Simulation summary

orthorhombic ZrSe2 in Pca2_1, no. 29 by GGA-PBEsol → volume 22.4 Å³ per atom
SrNiF4, (010) film, about 7 Å thick (on the ordered crystal's own axes) by GGA-PBEsol (remark: not the ground state) → ionization potential 5.66 eV
orthorhombic Mo2W3V3 in Immm, no. 71 by r2SCAN+rVV10+SOC → formation energy -0.09 eV per atom
tetragonal AuLaBa2 (110) surface in P4mm, no. 99, 11.1 Å thick layer by WC → work function 1.15 eV
cubic Al2Nb3C (001) surface in P4_132, no. 213, 8.8 Å thick layer by MACE-MPA-0 (machine-learned potential) → surface energy 2.30 J/m²
orthorhombic In2Ni (100) surface in Fddd, no. 70, 7.9 Å thick layer by GGA-PBEsol → density of states within about 0.2 eV of the Fermi level 0.514 states/eV per atom
TiS2, Zr on the Ti site in a sheet, 1 out of 12 by r2SCAN meta-GGA → calculated widest gap near the Fermi level 0.425 eV, calculated gap between filled and empty levels 0.425 eV
NaInAs in P-1 by HSE06 hybrid DFT → volume 27.1 Å³ per atom
rhombohedral Nb3TiC2N2 in R3m, no. 160, neutral H interstitial defect, 32-site supercell by HSE12 → density of states within about 0.4 eV of the Fermi level 0.211 states/eV per atom
monoclinic Au3Pd2Ca2 (110) surface in C2/m, no. 12, 12.0 Å thick layer by GGA-PBEsol → work function 3.35 eV
monoclinic AuAgSr2O4 in C2/m, no. 12, neutral Ag antisite on the Sr site, 24-atom cell, chemical potentials of the pure elements by GGA-PBEsol → formation energy 6.55 eV
cubic WRb2Br6 (111) surface in Fm-3m, no. 225, 17.9 Å thick layer by optB88-vdW → density of states within about 0.2 eV of the Fermi level 1.278 states/eV per atom
tetragonal Y4SiSe3 (100) surface in I4/mmm, no. 139, 5.7 Å thick layer by MACE-MPA-0 (machine-learned potential) → surface energy 0.62 J/m²
RuNb8, thin film exposing the (101) face, ~9 Å thick ({310} of the parent cubic lattice), outermost Nb replaced by Ta by GGA-PBEsol → work function 3.88 eV
monoclinic SnGe3SSe3 in Pm, no. 6 by SevenNet-l3i5 (machine-learned potential) → volume 25.0 Å³ per atom
trigonal La3Sb2S in P-3m1, no. 164 by PET-OMat-S (machine-learned potential) → formation energy -1.54 eV per atom
tetragonal Mn3NbTi2 in P4/mmm, no. 123, neutral Mn vacancy (next to 8 Ti), 24-site supercell by r2SCAN meta-GGA (remark: doubtful) → density of states within about 0.4 eV of the Fermi level 0.805 states/eV per atom, spin polarisation near the Fermi level -54.24 %, net spin moment of the cell 4.808 μB, largest spin moment on one atom 3.098 μB
monoclinic Ag2MgGeSe4 in C2, no. 5 by r2SCAN meta-GGA → volume 25.8 Å³ per atom
rhombohedral In7Te10 in R32, no. 155 by HSE06 hybrid DFT → lattice constant a 15.32 Å, lattice constant c 19.19 Å [observed: a = 14.873, c = 18.91 Å (diffraction)]
orthorhombic Al5P2AsSb2 in Imm2, no. 44, neutral As antisite on the P site, 70-site supercell by DFT-LDA → calculated widest gap near the Fermi level 0.754 eV, calculated gap between filled and empty levels 0.754 eV
monoclinic Al2GaAsSb2 (010) surface in Cm, no. 8, 4.2 Å thick layer by HSE06 hybrid DFT → ionization potential 5.59 eV
Ta3W5C3N5 in Pm, neutral N vacancy (site 2 of 5), 32-atom cell, from the pure elements by PET-MAD-S 1.6 (machine-learned potential) (remark: doubtful: it relaxed to a cell whose proportions differ from the given one's by over 8%) → formation energy 2.32 eV
Ir3Zn in I4/mmm, Ga substituting for Zn, 1 in 8 by HSE06 hybrid DFT → density of states within about 0.4 eV of the Fermi level 0.413 states/eV per atom
monoclinic Al3Ga2N5 (100) surface in C2/m, no. 12, 9.8 Å thick layer by DFT-LDA (remark: doubtful: it includes the strain energy of another functional's geometry) → surface energy 2.02 J/m²
Sb2Se3, sheet by HLE17 → electron affinity 4.83 eV
hexagonal GaAu2Y3Mg3 in P-62m, no. 189, neutral native Ga interstitial, 27-site supercell by rev-vdW-DF2 → density of states within about 0.4 eV of the Fermi level 0.553 states/eV per atom
trigonal PbGaIO6 in P312, no. 149 by GGA-PBEsol → elastic Debye temperature 359.6 K
orthorhombic Ni5PtFe6 in Cmmm, no. 65, neutral Fe vacancy (next to 4 Fe, 6 Ni and 2 Pt), 36-site supercell by r2SCAN meta-GGA → mean outward shift of the defect site's first shell of neighbours -0.044 Å, largest shift of a host atom 0.097 Å
monoclinic CoFe3P4 in Pm, no. 6 by r2SCAN meta-GGA → density of states within about 0.4 eV of the Fermi level 0.341 states/eV per atom, largest spin moment on one atom 0.689 μB
trigonal TlRbS in P3m1, no. 156, Te on the S site, 1 out of 9 by MS-B86bl (remark: doubtful: it includes the strain energy of another functional's geometry) → substitution energy -0.06 eV
YbPtSb in F-43m by GGA-PBEsol → density of states within about 0.2 eV of the Fermi level 5.808 states/eV per atom, mean Fermi velocity 0.532 10⁵ m/s
Mg4IrPdGe2 in P-6m2, neutral Pd vacancy, 32-atom cell, from the pure elements by r2SCAN meta-GGA → formation energy 2.79 eV